trigonal CdZn3O4 (space group #156) | GW (G0W0@PBE) | calculated band gap 0.81 eV; vs measured: CdZn3O4 (alloy, P63mc): band gap = 2.46 eV (film, near-band-edge luminescence)
tetragonal BaSrTi2O6 (space group #123) | PBE | calculated band gap 1.79 eV; vs measured: Ba0.5Sr0.5TiO3 (alloy, Pm-3m): optical gap = 3.05 eV (film, spin-coated at 5500 rpm on Si, annealed at 850 C, Tauc plot from reflectance)
tetragonal LiBeP (space group #129) | HSE06 | calculated band gap 1.81 eV
trigonal TiSn2SSe5 (space group #156), uniaxial strain ∥ [11-20]: -1.5% | HSE03 | calculated band gap 0.41 eV
monoclinic GeSi5N8 (space group #6), -1.5% isotropic strain within the (001) plane | PBEsol | calculated band gap 4.11 eV
rhombohedral La2PbSnO6 (space group #148), +2.4% strain along [11-20], no Poisson relaxation | PBE | calculated band gap 2.58 eV
orthorhombic Ca3PAs (space group #25) | HSE06 | calculated band gap 1.86 eV
tetragonal HgCdSeTe (space group #119) | r²SCANh | calculated band gap 0.49 eV
tetragonal Bi2ScAlO6 (space group #123), P = 2 GPa | GLLB-SC | calculated band gap 2.89 eV
orthorhombic In2GaAlSb4 (space group #25), uniaxial strain ∥ [010]: +2% | PBE+D3 | calculated band gap 0.27 eV
zincblende BeSe (space group #216), -3.6% strain along [111], no Poisson relaxation | PBE+SOC | calculated band gap 2.22 eV; vs measured: unstrained BeSe (F-43m): band gap = 4.2 eV
WCoGe (space group P-62m) | LDA | calculated band gap 0.00 eV